Calculated properties

Formula & Symmetry & System & Method & Remark & Result & measured \\
\hline
t-ZrO$_{2}$ & - & -1.5% uniaxial strain along [110] & rigid-ion Morse (force field) & doubtful & volume 10.9 Å³ per atom & unstrained ZrO2 (P42/nmc): volume = 11.13 Å³/atom (diffraction) \\
HfZrSnO6 & P3m1 & at 5 GPa & DFT-PBE & - & change in volume -2.160 % & - \\
ordered PbS$_{0.5}$Te$_{0.5}$ & R$\bar{3}$m & - & PW91 & - & volume 30.7 Å³ per atom & - \\
magnesium zinc oxide (MgZn$_{2}$O$_{3}$) & Cm & - & PBE0@PBE & - & theoretical smallest direct gap 3.876 eV & MgZn2O3 (alloy, P63mc): band gap = 3.99 eV (film, optical transmission) \\
SnGeO$_{3}$ & C2/m & +0.75% biaxial strain in the (001) plane & vdW-DF-cx & - & volume 13.5 Å³ per atom & - \\
Hf$_{2}$CN & R$\bar{3}$m & +1% biaxial strain in the (11-20) plane & DFT-r2SCAN & - & volume 12.2 Å³ per atom & - \\
tungsten iridium oxide (WIrO$_{4}$) & Pmmm & - & DFT-PBE & - & lattice constant a 3.025 Å; lattice constant b 6.689 Å; lattice constant c 6.724 Å; density 10.74 g/cm³; mean distance to the nearest neighbour 1.986 Å & - \\
Ti-Ru compound TiRu & P$\bar{6}$m2 & - & DFT-PBEsol & - & volume 14.5 Å³ per atom & TiRu (Pm-3m): volume = 14.47 Å³/atom (diffraction) \\
TiSi$_{2}$O$_{6}$ & C2 & - & SevenNet-0 (machine-learned potential) & - & formation energy -2.91 eV per atom & - \\
MgS & P63mc & - & PBE0@PBE & - & theoretical band gap 5.20 eV & - \\
alpha-Ta$_{5}$Si$_{3}$ & - & - & DFT-PBE & - & lattice constant a 6.557 Å; lattice constant c 11.94 Å; density 12.80 g/cm³; mean distance to the nearest neighbour 2.573 Å & a = 9.88 Å (T1, tetragonal), density = 12.66 g/cm³ (tetragonal) \\
IrCoNi2Si4 & Pm & +1.2% biaxial strain in the (001) plane & GFN1-xTB (tight binding) & doubtful: it relaxed to a cell whose proportions differ from the given one's by over 8% & energy relative to the unstrained cell 2.586 meV/atom; mean in-plane stress, positive in tension 2.167 GPa & - \\